| formula | symmetry | case | method | remark | result | measured |
|---|---|---|---|---|---|---|
| Ba2GaTaO6 | Fm-3m | - | r²SCAN | - | νH 0.270; speed of sound (longitudinal, polycrystalline) 6.165 km s⁻¹; polycrystalline shear wave velocity 3.461 km s⁻¹; ΘD (elastic) 485.9 K | - |
| Mo3S3Se2Te | P3m1 | - | r²SCAN+rVV10 | - | density of states within about 0.2 eV of the Fermi energy 0.393 states/eV per atom | - |
| orthorhombic ZnSiN2 | Pna21 | +5.4% shear strain between [001] and [100] | HSE06+BSE | - | refractive index at λ = 589 nm from the Bethe–Salpeter equation 2.305 | ZnSiN2 (Pna21): refractive index = 2.179 (film, at 676.4 nm, in the basal plane, TE min guided mode, assumed to be n_x) |
| NiAsS4 | C2/m | - | r²SCAN+rVV10 | without LO-TO splitting | highest phonon wavenumber at q = 0 (without LO–TO splitting) 373 cm^-1 | - |
| WZn2CaAs4 | I-42m, tetragonal | - | r²SCAN | - | volume per atom 25.4 Å³ per atom | - |
| 1T-PdSe2 | P-3m1 | -1% uniaxial strain along [0001] | MACE-MPA-0 (machine-learned potential) | without LO-TO splitting | highest phonon wavenumber at q = 0 (without LO–TO splitting) 192 cm^-1 | unstrained PdSe2 (orthorhombic puckered pentagonal layered, Pbca): highest zone-centre phonon = 271.5 cm⁻¹ (300 K, Raman) |
| Cu3Pt2Ba | P6/mmm, hexagonal | - | GGA-PBEsol | - | lowest ω_opt(Γ) (< 0 if imaginary) 60.06 cm^-1; phonon-limited basal-plane resistivity at 300 K 20.66 μΩ-cm; c-axis ρe-ph at 300 K 11.06 μΩ-cm; e-ph coupling constant 0.286; 300 K electron mean free path 10.90 nm | - |
| CuIn4AlS8 | P-42m | - | HISS+SOC | - | volume per atom 24.0 Å³ per atom | - |
| RhZnScO4 | Imma, orthorhombic | (100) plane strained biaxially by -0.75% | GGA-PBEsol | - | E_strain 0.964 meV/atom; mean in-plane stress σ∥ (positive = tensile) -1.843 GPa | - |
| TaLi7O6 | R3, rhombohedral | (0001) plane strained biaxially by -2.4% | r²SCAN | - | lowest ω_opt(Γ) (< 0 if imaginary) 201.4 cm^-1; average electronic part of the relative permittivity 3.252; n_avg (long-wavelength limit, mean over directions) 1.803; birefringence Δn (ne − no) 0.061 | - |
| Zr3C2P | P63/mmc | - | r²SCAN | - | ρ(300 K) 23.0 μΩ-cm | - |
| Pd2Si | R-3m, rhombohedral | - | GGA-PBEsol | - | density of states within about 0.2 eV of the Fermi energy 0.241 states/eV per atom; Hill shear modulus 62.29 GPa; Hill-averaged Young's modulus 167.4 GPa; Drude plasma energy ħω_p averaged over directions 6.026 eV; ħω_p,ab 6.246 eV; Drude plasma energy ħω_p along the c axis 5.560 eV | Pd2Si (P-62m): plasma energy = 2.8 eV (Drude fit to optical constants) |
| La2HfZrGe2 | Immm | - | GGA-PBEsol | - | volume per atom 24.2 Å³ per atom | - |
| RhAgCs2Cl6 | P-3m1, trigonal | (10-10) plane strained biaxially by +2%, remaining dimensions unchanged | r²SCAN | - | lowest ω_opt(Γ) (< 0 if imaginary) 40.32 cm^-1; average electronic part of the relative permittivity 3.023; n_avg (long-wavelength limit, mean over directions) 1.739 | - |
| Hf3S4Te2 | C2/m, monoclinic | (100) plane strained biaxially by +1% | r²SCAN+D3(BJ) | without LO-TO splitting | highest phonon wavenumber at q = 0 (without LO–TO splitting) 322 cm^-1 | - |
| MgSc2Sn | P4/mmm | - | GGA-PBEsol | - | volume per atom 21.6 Å³ per atom | - |